How well do first-principles methods describe Lu5Ni19B6 (P6/mmm)?

### Volume
| source | value | notes |
|---|---|---|
| DFT-PBE | 11.82 Å³/atom | calculated |
| DFT (r2SCAN) | 11.59 Å³/atom | calculated |
| measured | 12.10 Å³/atom | diffraction |

### Lattice constant c
| source | value | notes |
|---|---|---|
| DFT-PBE | 16.96 Å | calculated |
| measured | 16.971 Å | 298 K |
| measured | 17.161 Å | diffraction |

### Lattice constant a
| source | value | notes |
|---|---|---|
| DFT-PBE | 4.912 Å | calculated |
| measured | 4.943 Å | 298 K |